At the HSE06 level, As1 K1 S3 in P1, #1 shows a calculated widest gap near the Fermi level of 2.842 eV and a calculated gap between filled and empty levels of 2.842 eV.

At the DD-PBE0 level, Cd5 Mg1 Te6 in P4̄m2, #115 shows a calculated widest gap near the Fermi level of 1.650 eV and a calculated gap between filled and empty levels of 1.650 eV.

At the HSE06 level, ordered ZnSnP₁.₅Sb₀.₅ in C2, #5 shows a calculated widest gap near the Fermi level of 1.034 eV and a calculated gap between filled and empty levels of 1.034 eV.

According to HSE06, ordered In₀.₂₅Ga₀.₅Al₀.₂₅As in I4̄2m, #121 has a calculated widest gap near the Fermi level of 1.318 eV and a calculated gap between filled and empty levels of 1.318 eV.

At the HSE06 level, a neutral native tellurium interstitial (Teᵢ) in ordered Cd₀.₈₇₅Zn₀.₁₂₅Se₀.₆₂₅Te₀.₃₇₅ in Pm, #6 (supercell of 32 atoms) shows a calculated widest gap near the Fermi level of 0.934 eV and a calculated gap between filled and empty levels of 0.934 eV.

At the HSEsol level, a substitutional cadmium impurity at the calcium site (CdCa) in lime (CaO) (on 1 of 16 sublattice sites) shows a calculated widest gap near the Fermi level of 5.182 eV and a calculated gap between filled and empty levels of 5.182 eV. Experiment gives undoped CaO (NaCl type, Fm-3m) a band gap of 7.0 eV (approximate value).

At the HISS level, a neutral indium vacancy defect (VIn) in Ba3 Cl1 In1 Se4 in I4/mcm, #140 (supercell of 36 atoms) shows a calculated widest gap near the Fermi level of 1.857 eV, a calculated gap between filled and empty levels of 1.857 eV, a net spin moment of the cell of 1 μB and a largest spin moment on one atom of 0.412 μB.

At the PBEsol level, a neutral nitrogen vacancy defect (VN) (next to 2 Al and 2 In) in ordered In₀.₄Ga₀.₂Al₀.₄N in I4̄m2, #119 (supercell of 50 atoms) shows a calculated widest gap near the Fermi level of 1.525 eV and a calculated gap between filled and empty levels of 0.000 eV.

According to DD-RSH-CAM, M'-yttrium orthotantalate in P2/c, #13 has a calculated widest gap near the Fermi level of 6.999 eV and a calculated gap between filled and empty levels of 6.999 eV. When it is measured, the optical gap is 5.1 eV (at an unstated temperature, from absorption and luminescence, on a powder).

At the RS-DDH level, a substitutional boron impurity at the germanium site (BGe) (site 1 of 2) in ordered Zr₀.₅Ti₀.₅GeO₄ in Cmm2, #35 (on 1 of 4 sublattice sites) (remark: doubtful: the moment doesn't fit the electron count, so bands are partly filled on this k-mesh) shows a calculated widest gap near the Fermi level of 3.412 eV, a calculated gap between filled and empty levels of 0.000 eV, a net spin moment of the cell of 0.750 μB and a largest spin moment on one atom of 0.228 μB.

At the r2SCAN level, Ge substituting for Cu in delafossite LaCuO2 in R-3m (1 in 8) (remark: doubtful) shows a calculated widest gap near the Fermi level of 0.657 eV.

According to WC, a substitutional sulfur impurity at the chlorine site (SCl) (4-fold site) in rubidium tetrachloroaurate(III) in C2/c, #15 (on 1 of 24 sublattice sites) (remark: doubtful) has a calculated widest gap near the Fermi level of 0.516 eV. As measured, undoped RbAuCl4 (layered ABX4 type, monoclinic, C2/c) has an optical gap of 2.37 eV (powder absorption spectroscopy).